Within SCAN, KBiF4 [R-3m] is found to have a calculated Eg (direct) of 4.992 eV. Li1 Na1 O6 Ta2 [R3] was studied in SCAN, where its calculated Eg (direct) equals 3.822 eV. anatase titanium dioxide [I41/amd] (at a pressure of 4 GPa) was studied in HSE, where its calculated Eg (direct) equals 3.938 eV. In the lab, TiO2 (anatase, I41/amd) at ambient pressure shows a smallest direct gap of 3.98 eV (experiment quoted from earlier work). SnGe2SiO8 [C2/m] (+1% biaxial strain in the (001) plane) was studied in HSE06@PBE, where its calculated Eg (direct) equals 3.641 eV. Al1 As5 Ga5 Sb1 [P3m1] was studied in HSE03, where its calculated Eg (direct) equals 0.303 eV. Within HSE06@PBE, stishovite (silica) [P42/mnm] (shear strain of +0.75% between the [110] and [001] directions) is found to have a calculated Eg (direct) of 7.516 eV. Measurements on unstrained SiO2 (P42/mnm) find an optical gap of 8.75 eV (single crystal, 290 K, optical absorption threshold). indium disilicate [C2/m] (biaxially strained by +3% in the (100) plane, cell otherwise fixed) was studied in HSE06@PBE, where its calculated Eg (direct) equals 4.410 eV. S3 Se3 Sn8 Te2 [Pm] (under uniaxial strain of +3% in the [100] direction) was studied in HSE06@PBE, where its calculated Eg (direct) equals 1.054 eV.